When NiRuTiW (space group Pmmm, orthorhombic) is calculated with PET-OMat-S (machine-learned potential) (remark: without LO-TO splitting), the highest phonon wavenumber at q = 0 (without LO–TO splitting) is 289 1/cm.
When Al4Ga3ScN8 (space group P3m1, trigonal) is calculated with PBEsol (remark: without LO-TO splitting), the highest phonon wavenumber at q = 0 (without LO–TO splitting) is 812 1/cm.
We ran HSE06+D3(BJ) on InSbS3 (space group C2/m) (+1% biaxial strain in the (100) plane) (remark: without LO-TO splitting) and found that its highest phonon wavenumber at q = 0 (without LO–TO splitting) is 329 1/cm.
We ran WC on SnSi5 (space group I-4m2) (remark: without LO-TO splitting) and found that its highest phonon wavenumber at q = 0 (without LO–TO splitting) is 483 1/cm.
We ran PBEsol on Ag3AuLa2 (space group Pmm2, orthorhombic) (under 2 GPa) (remark: without LO-TO splitting) and found that its highest phonon wavenumber at q = 0 (without LO–TO splitting) is 169 1/cm.
We ran PBEsol on TaRb2CsTe4 (space group I-42m, tetragonal) (remark: without LO-TO splitting) and found that its highest phonon wavenumber at q = 0 (without LO–TO splitting) is 211 1/cm.
Experimentally, ScVO4 (I41/amd) at ambient pressure has a highest zone-centre phonon of 914.2 cm⁻¹ (powder, Raman). When zircon-type ScVO4 (space group I41/amd) (at 4 GPa) is calculated with MACE-MPA-0 (machine-learned potential) (remark: without LO-TO splitting), the highest phonon wavenumber at q = 0 (without LO–TO splitting) is 921 1/cm.
We ran SevenNet-0+D3(BJ) (machine-learned potential) on Ag4LiF5 (space group I4/m, tetragonal) (remark: without LO-TO splitting) and found that its highest phonon wavenumber at q = 0 (without LO–TO splitting) is 339 1/cm.